r2SCAN+rVV10 gives F₇Zn₃ (Pmmm, orthorhombic) a theoretical band gap of 0.0 eV. HSE06 hybrid DFT gives MoO₆W (R3, rhombohedral) a theoretical band gap of 3.7 eV. HSE06 hybrid DFT predicts that K₂OPt (P4/mmm, tetragonal) has a theoretical band gap of 2.0 eV. r2SCAN+rVV10 predicts that BaCuF4 (Cmc21) has a theoretical band gap of 1.2 eV. HSE06 hybrid DFT predicts that CaMgN₄Zr₂ (R3m, rhombohedral) has a theoretical band gap of 1.7 eV. HSE06 hybrid DFT predicts that Al₂SrTe₄ (I422, tetragonal) has a theoretical band gap of 2.2 eV. HSE06 hybrid DFT gives GeSnTe₂ (P4/mmm, tetragonal) a theoretical band gap of 0.0 eV. Measurements on GeO2 (P42/mnm) find a band gap of 4.68 eV (rutile). GW (G₀W₀@r2SCAN) predicts that argutite (GeO₂) (start: r²SCAN) has a theoretical band gap of 4.4 eV. In the lab, HgS (P3221) shows a band gap of 2.0 eV. HSE06 hybrid DFT gives wurtzite HgS (P6₃mc, hexagonal) a theoretical band gap of 0.4 eV. HSE06 hybrid DFT gives Li2SrNF (Cmcm) a theoretical band gap of 1.9 eV. r2SCAN+U gives LuO₃Ti (Pnma, orthorhombic) a theoretical band gap of 1.3 eV. DFT (PBEsol) gives HgPd₂Zn (I4/mmm, tetragonal) a theoretical band gap of 0.0 eV. Experiment gives CaO3Sn (Pnma) a band gap of 4.4 eV (powder, diffuse reflectance). DD-r2SCANH with spin-orbit coupling predicts that CaO₃Sn (Cmcm, orthorhombic) has a theoretical band gap of 5.5 eV. G0W0 with spin-orbit coupling predicts that InKTe₂ (I4/mcm, tetragonal) has a theoretical band gap of 2.0 eV. r2SCAN+rVV10 gives HgTl3Bi (Cmmm) a theoretical band gap of 0.0 eV. HSE06 hybrid DFT gives CN₂Pb (P2₁/m, monoclinic) a theoretical band gap of 2.0 eV.